* ordered MgS0.25Se0.75 (Cm): DFT (PBEsol) density 3.018 g/cm3, ⟨d_NN⟩ 2.511 Å, a 15.20 Å, unit-cell parameter b 4.172 Å, unit-cell parameter c 7.221 Å, lattice parameter β (conventional cell) 118.3 °
* rock-salt LuS (Fm-3m): DFT (LDA) volume 18.2 Å³/atom [experiment: volume = 19.12 Å³/atom (diffraction)]
* ordered Sn0.5Si0.5O2 (C222_1): SevenNet-l3i5 (machine-learned potential) volume 17.5 Å³/atom
* Hf3ZrTi2N6 (Pm), +1.5% biaxial strain in (001), no Poisson relaxation: DFT (PBE) theoretical energy band gap 0.00 eV